Computed values

With r2SCAN+rVV10, we obtain for orthorhombic Sr4FeO5 (strontium iron oxide) in Pmmm a net magnetic moment of 0.00 μB per atom.

Calculations on orthorhombic LuHfB8 (lutetium hafnium boride) in Cmmm with r2SCAN yield a formation energy of -0.46 eV per atom.

With r2SCAN, we obtain for rhombohedral rubidium hexafluorobismuthate (RbBiF6) in R-3 a volume of 16.8 Å³ per atom. In experiments on RbBiF6 (R-3), the volume is 16.93 Å³/atom (diffraction).

With r2SCAN+rVV10, we obtain for BaPb3 in R-3m a formation energy of -0.50 eV per atom. In the lab, it shows a formation enthalpy of -176 kJ/mol.

With r2SCAN, we obtain for orthorhombic iridium monosilicide a net magnetic moment of 0.00 μB per atom.

Calculations on monoclinic LiMg2Mn3O8 (lithium magnesium manganese oxide) in Cm with r2SCAN+U yield a volume of 10.2 Å³ per atom.

Calculations on tetragonal LaCu2BS4 in I-42m with r2SCAN yield a formation energy of -1.06 eV per atom.

With PBE, we obtain for orthorhombic Zr3FeB4 (zirconium iron boride) in Pmmm a volume of 11.8 Å³ per atom.

Calculations on orthorhombic ordered Sn0.5Ge0.5F4 in Cmmm with HSE06 yield a calculated band gap of 5.91 eV.

Calculations on BaLa2S4 in I-42d with r2SCAN yield a volume of 25.7 Å³ per atom.

With r2SCAN, we obtain for magnesium oxide (MgO) a net magnetic moment of 0.00 μB per atom.

With PBE, we obtain for cubic V-Be-Al compound V6BeAl in Pm-3 a net magnetic moment of 0.00 μB per atom.

With PBEsol, we obtain for tetragonal TlGaF4 (thallium gallium fluoride) in P4/mbm a net magnetic moment of 0.00 μB per atom.

Calculations on Tl2Hg3S4 in C2/c with HSE06 yield a calculated band gap of 2.32 eV. Experimentally, it has an optical gap of 2.05 eV (at an unstated temperature).

With r2SCAN, we obtain for cubic Sc-Ti-Ni compound ScTiNi2 (1 1 1) in Fm-3m (spin-restricted) a surface energy of 1.72 J/m².

With r2SCAN, we obtain for triclinic Li6Co3I14 (lithium cobalt iodide) in P-1 a net magnetic moment of 0.00 μB per atom.